Crystal	Space group	Case	Method	Remark	Highest-frequency Γ mode without LO–TO splitting [cm-1]	measured
cubic Co2P	#225	-	PBE	without LO-TO splitting	401	-
zinc-blende AlP	#216	-4.5% [110] uniaxial strain, lateral dimensions fixed	LDA	without LO-TO splitting	472	unstrained AlP (zincblende, F-43m): zone-centre TO phonon = 54.5 meV
TiAl	P-6m2	at 4 GPa	AM05	without LO-TO splitting	370	-
orthorhombic CaCsI2Br	#47	+2% (001) biaxial strain, out-of-plane dimension fixed	PBEsol	without LO-TO splitting	193	-
orthorhombic ZrSiSe4	#65	-	SevenNet-l3i5 (machine-learned potential)	without LO-TO splitting	347	-
hexagonal BiMg3PAs2	#187	-	PET-OMAD-S+D3(BJ) (machine-learned potential)	without LO-TO splitting	424	-
trigonal PtS2	#164	+1.6% [1-100] uniaxial strain, lateral dimensions fixed	LDA	without LO-TO splitting	350	PtS2 (P-3m1): highest zone-centre phonon = 343 cm⁻¹ (film, Raman)
SnGe3	P-4m2	+2% biaxial strain in the (100) plane	PBE	without LO-TO splitting	234	-
SrHfO3	P4/mbm	-3% biaxial strain in the (110) plane	PBEsol	without LO-TO splitting	829	-
calcite-type InBO3	#167	-	PBEsol	without LO-TO splitting	1226	-
anatase-type ZrO2	I41/amd	-	PBE	without LO-TO splitting	595	ZrO2 (monoclinic, P21/c): highest zone-centre phonon = 757 cm⁻¹ (highest Raman-active mode, Raman spectroscopy)
monoclinic Y3Na3Se5S	#8	at 1 gigapascals	PBEsol	without LO-TO splitting	245	-
tetragonal Al2Pt	#139	biaxial ε_∥ = -1%, (001) plane	r2SCAN	without LO-TO splitting	441	-
PtCuAl	F-43m	-	PBE	without LO-TO splitting	257	-
orthorhombic Nb3CN2	#38	-	PET-OMat-S (machine-learned potential)	without LO-TO splitting	700	-
CdZnSeTe	R3m	-	Stillinger-Weber (force field)	without LO-TO splitting	297	-